Calculated properties

## PbSiGe2 in R3m, (11-20) surface, 8.5 Å film
RPBE results
calculated bandgap energy: 0.00 eV

## ZnCdTiSnO6 in R3
DFT-LDA results
remark: doubtful: it includes the strain energy of another functional's geometry
mixing enthalpy with respect to R3 Cd2TiSnO6 and R3 Zn2TiSnO6: 3.237 meV/atom

## Au2AgSn in Cmcm, (001) surface, 4.9 Å film
GGA-PBEsol results
surface formation energy: 0.70 J/m²

## Y2Te2Se, Sb incorporated on the Te sublattice in a sheet, 1 in 14
GGA-PBEsol results
remark: doubtful
electron work function: 5.53 eV

## NbTiZrN3 in #44, (0 1 0) slab, 8.8 Å film
r2SCAN meta-GGA results
electron work function: 2.53 eV

## AgNaO in #216, (1 1 0) slab, 4.0 Å film
r2SCAN meta-GGA results
CBM depth below vacuum: 3.88 eV

## ScGeBiTe4 in #160, 2D sheet, 1 layer
DFT-LDA results
remark: doubtful
CBM depth below vacuum: 3.82 eV

## InScYN3 in #47
GGA-PBEsol results
reciprocal of the direction-averaged inverse hole effective mass: 0.445 m_e
arithmetic mean of the Voigt and Reuss shear moduli: 114.1 GPa
polycrystalline Young's modulus (Hill): 283.5 GPa
largest normal-mode wavenumber at the simulation cell's Brillouin-zone center: 605.0 cm⁻¹
mixing enthalpy with respect to Pmmm Sc2InN3 and Pmmm Y2InN3: 19.93 meV/atom
ν_VRH: 0.242

## InScO3 in #155
GGA-PBEsol results
effective mass of electrons: 0.34 m_e

## B2 GaCo, (1 1 0) slab, 8.1 Å film
MS2 results
electron work function: 4.90 eV

## Al2GaPAs2 in #156, neutral As-site vacancy (next to 4 Al), 24-atom cell
HSE06+D3(BJ) results
calculated largest Eg near the Fermi energy: 0.485 eV
calculated occupied-unoccupied gap: 0.000 eV

## Mo3TiC2N2 in #164, Ge incorporated on the C sublattice, 1 in 8
GGA-PBEsol results
DOS near EF (about ±0.4 eV): 0.358 states/eV per atom

## H5As3O10 in #2, neutral O-site vacancy (site 2 of 5), 36-atom cell, from the pure elements
rev-vdW-DF2 results
E_f: 2.79 eV

## Si3GeSn2 in Imm2, (100) surface, 6.1 Å film, hydrogen-capped
GGA-PBEsol results
ionization potential: 4.54 eV

## BN in P-6m2, sheet, 2 layers
DFT-LDA results
remark: doubtful
ionization potential: 6.26 eV

## W2Si3C5 in #156, N incorporated on the C sublattice (site 5 of 5), 6.67% N
GGA-PBEsol results
remark: doubtful: the cells may differ in a second way, such as a distortion that only some of them made, so their differences needn't come from the stated change
DOS near EF (about ±0.4 eV): 0.336 states/eV per atom

## β-Sn3N4, neutral N-site vacancy (site 1 of 2), 28-atom cell
GGA-PBEsol results
average outward relaxation of the first-neighbor shell around the defect: -0.130 Å
largest host-atom relaxation distance: 0.233 Å

## WSSe in R3m, sheet, 3 layers
PBE+D3(BJ) results
energy of cleavage: 0.65 J/m²

## Ag in #12
EAM (force field) results
average volume per atom: 17.1 Å3/atom
expt.: Ag (Fm-3m): volume 17.05 Å³/atom (293 K, diffraction)

## SnGeSi4O12 in C2
rigid-ion Morse (force field) results
K0: 30 GPa

## NbSnS2Se2 in P2/m, N substituting for S, 1 in 8
PBE+D3(BJ) results
ΔE_sub: 1.29 eV

## SrH2 in #225, (1 1 1) slab, 6.8 Å film
HSE06@PBE results
CBM depth below vacuum: 1.85 eV

## RuNaO2 in #166, (11-20) slab, 4.7 Å film
r2SCAN meta-GGA results
net spin moment: 0.25 Bohr magnetons per atom

## shandite-type Pb2Pd3S2
GGA-PBEsol results
a: 5.939 Å
cell parameter along the c axis: 13.82 Å